First-principles data

optB88-vdW gives a sheet of HfO2 a mean electron effective mass of 1.61 m_e. PET-OMat-S (machine-learned potential) gives IrRhPb4 (P4/mmm, tetragonal) a lowest optical phonon at the zone centre (negative if imaginary) of 28.61 cm⁻¹. DFT (PBEsol) predicts that Ca2TiO4 (I4/mmm) has a hole mass (harmonic mean over directions) of 1.347 m_e. DFT (r2SCAN) predicts that VS (I41md) has a density of states within about 0.2 eV of the Fermi level of 0.809 states/eV per atom, a mean Fermi velocity of 2.806 10⁵ m/s, a shear modulus (Hill average) of 118.4 GPa, a Young's modulus (Hill average) of 290.5 GPa, an elastic constant C11 of 364.0 GPa and an elastic constant C12 of 94.85 GPa. DFT (PBEsol) gives inverse perovskite Sc3InN (under 4.5 GPa pressure) a volume of 16.6 Å³/atom. Measurements on Sc3InN (Pm-3m) at ambient pressure find a volume of 17.60 Å³/atom (diffraction). PBEsol+DMFT predicts that TiZrBi (P4/nmm, tetragonal) has a largest lasting moment of a d shell in the paramagnet of 0.812 μB, a largest instantaneous moment of a d shell of 1.835 μB and a mass enhancement of the quasiparticles of 1.624. DFT (r2SCAN) gives Sr2HfTiSe6 (P4mm) (at 0.5 GPa) a change in volume of -1.016 %. rVV10 predicts that tungstenite (tungsten disulphide) (P63/mmc, hexagonal) (+2.4% shear deformation between [11-20] and [1-100]) has a hole mass (harmonic mean over directions) of 0.677 m_e, an energy relative to the unstrained cell of 2.899 meV/atom and a shear stress of 2.079 GPa. In the lab, WS2 (single layer, P63/mmc) shows a hole mass of 0.4 m_e (monolayer, film, 110 K, ARPES). PET-OMat-S (machine-learned potential) gives Ta5Nb4 (I4/mmm, tetragonal) a bulk modulus of 178 GPa. DFT (r2SCAN) predicts that InGaBi2 (I-42d) (+2.4% biaxial strain in the (001) plane) has a strain normal to the (001) plane of -2.633 %. r²SCAN+D3(BJ) gives 1T-TiS2 (P-3m1) (+4.5% shear strain between [1-100] and [11-20]) a density of states within about 0.2 eV of the Fermi level of 0.073 states/eV per atom, an energy relative to the unstrained cell of 7.592 meV/atom and a shear stress of 2.812 GPa. mBEEF predicts that PbCrF6 (R-3m, rhombohedral) has a density of states within about 0.2 eV of the Fermi level of 0.705 states/eV per atom, a spin polarisation near the Fermi level of 100 % and a largest spin moment on one atom of 2.082 μB. WC gives Co3Mn2Pd2Ni (P-4m2, tetragonal) a volume of 12.1 Å³/atom. DFT (r2SCAN) predicts that Al2Cu (I41/amd, tetragonal) has a volume of 14.8 Å³/atom. As measured, Al2Cu (I4/mcm) has a volume of 14.96 Å³/atom (diffraction). PBEsol+DMFT gives WTiTa2O8 (Cm) (on the lattice of WTiV2O8) a largest lasting moment of a d shell in the paramagnet of 0.031 μB, a largest instantaneous moment of a d shell of 1.192 μB and a mass enhancement of the quasiparticles of 1.011. DFT (r2SCAN) predicts that PdIn2F5 (P4/mmm, tetragonal) ((001) plane strained biaxially by +2%) (remark: doubtful: the k-mesh, or the interpolation on it, may be too coarse) has a reflectance at 589 nm of 3.846 %, a refractive index at 589 nm of 1.464 and an extinction coefficient at 589 nm of 0.137.